Simulation summary

crystal; space group; system; method; remark; result; experiment
HfV2MoO10; Pmn21, No. 31; indium replacing hafnium, 1 in every 4 substituted; MS0; -; "computed largest gap near E_F 1.673 eV; computed energy of the lowest unoccupied state relative to the highest occupied state 0.870 eV"; -
La7Rh3; P63mc, No. 186; -; PBE0; doubtful; "computed largest gap near E_F 0.614 eV; computed energy of the lowest unoccupied state relative to the highest occupied state 0.614 eV"; band gap = 0 eV (D10_2, a metal, no gap)
SnB2TiO6; R-3, No. 148; -; HSE06 hybrid DFT; -; "computed largest gap near E_F 3.348 eV; computed energy of the lowest unoccupied state relative to the highest occupied state 3.348 eV"; -
HfCl2Br2; P2/c, No. 13; sulfur replacing bromine, 1 in every 12 substituted; PBE0; doubtful; computed largest gap near E_F 2.686 eV; -
CsMnO6At; P312, No. 149; -; revM06; doubtful; computed largest gap near E_F 4.064 eV; -
In2Al2PAs3; P3m1, No. 156; neutral antisite arsenic on the indium sublattice (site 2 of 2), 32 atoms per supercell; evGW0@r2SCAN; -; "computed largest gap near E_F 0.634 eV; computed energy of the lowest unoccupied state relative to the highest occupied state 0.634 eV"; -
Ca2SnS4; Pbam, No. 55; -; HSE06 hybrid DFT; -; "computed largest gap near E_F 1.715 eV; computed energy of the lowest unoccupied state relative to the highest occupied state 1.715 eV"; Ca2SnS4 (orthorhombic): band gap = 2.32 eV
PtN2O2; R-3m; Ni substituting for Pt, 1 in 7; HSE06 hybrid DFT; doubtful; computed largest gap near E_F 2.046 eV; -
Ba2OFAt; C2/m, No. 12; -; HSE06 hybrid DFT; -; "computed largest gap near E_F 3.975 eV; computed energy of the lowest unoccupied state relative to the highest occupied state 3.975 eV"; -
In2Ga2PAs3; Pm; -; HSE06 hybrid DFT; -; "computed largest gap near E_F 0.854 eV; computed energy of the lowest unoccupied state relative to the highest occupied state 0.854 eV"; -
MgCd4S5; I-4; -; PBEsol+D3+SOC; -; "computed largest gap near E_F 1.352 eV; computed energy of the lowest unoccupied state relative to the highest occupied state 1.352 eV"; -
MgZn3O4; Pm; N substituting for O (site 4 of 4), 25% N; r2SCAN meta-GGA; -; "computed largest gap near E_F 1.429 eV; computed energy of the lowest unoccupied state relative to the highest occupied state 0.000 eV"; MgZn3O4 (alloy, P63mc): band gap = 3.83 eV (film, optical absorption)
NaGaCl4; P212121, No. 19; potassium replacing sodium, 1 in every 4 substituted; N12-SX; -; "computed largest gap near E_F 6.009 eV; computed energy of the lowest unoccupied state relative to the highest occupied state 6.009 eV"; -
Sr3VSi2O8; P-3m1, No. 164; -; HSE12s; -; "computed largest gap near E_F 3.896 eV; computed energy of the lowest unoccupied state relative to the highest occupied state 3.896 eV; largest on-site spin moment 2.415 Bohr magnetons"; -
hexagonal perovskite Ba5Ta4O15; -; -; r2SCAN+D3(BJ)-ATM; -; "computed largest gap near E_F 3.611 eV; computed energy of the lowest unoccupied state relative to the highest occupied state 3.611 eV"; band gap = 4.5 eV (powder, diffuse reflectance)
In3GaAl2P6; Cm, No. 8; neutral phosphorus vacancy defect (site 6 of 6), 36 atoms per supercell; r2SCAN+rVV10; -; "computed largest gap near E_F 0.507 eV; computed energy of the lowest unoccupied state relative to the highest occupied state 0.209 eV"; -
Sn2As2Se5; P-3m1, No. 164; sulfur replacing selenium (next to 3 As), 1 in every 20 substituted; HISS; doubtful: the cells may differ in a second way, such as a distortion that only some of them made, so their differences needn't come from the stated change; computed largest gap near E_F 0.431 eV; -
B20 RuGe; P213; Li substituting for Ru, 6.25% Li; HSE06 hybrid DFT; -; "computed largest gap near E_F 0.479 eV; computed energy of the lowest unoccupied state relative to the highest occupied state 0.000 eV"; undoped RuGe (B20 cubic, P213): band gap = 0.15 eV (ceramic, electrical resistivity)
Mg3BN3; P4/mmm, No. 123; carbon replacing boron, 1 in every 8 substituted; HSE06 hybrid DFT; -; "computed largest gap near E_F 0.934 eV; computed energy of the lowest unoccupied state relative to the highest occupied state 0.000 eV"; -
Ca4PdO6; R-3c, No. 167; -; MS0; -; "computed largest gap near E_F 2.784 eV; computed energy of the lowest unoccupied state relative to the highest occupied state 2.784 eV"; -
Na2CrF4; P21/c, No. 14; bromine replacing fluorine (3-fold site), 1 in every 16 substituted; DFT-LDA; -; "computed largest gap near E_F 0.497 eV; computed energy of the lowest unoccupied state relative to the highest occupied state 0.497 eV"; -
Cu3PSe4; Pmn21; -; GW (G0W0 from HSE06); -; "computed largest gap near E_F 0.890 eV; computed energy of the lowest unoccupied state relative to the highest occupied state 0.890 eV"; optical gap = 1.4 eV (at room temperature, by diffuse reflectance, on a powder)
RbKBrI; P4/mmm, No. 123; -; HSE06 hybrid DFT; -; "computed largest gap near E_F 5.137 eV; computed energy of the lowest unoccupied state relative to the highest occupied state 5.137 eV"; -
Mg3Zn3S4Se2; Cm, No. 8; -; r2SCAN0; -; "computed largest gap near E_F 4.354 eV; computed energy of the lowest unoccupied state relative to the highest occupied state 4.354 eV"; -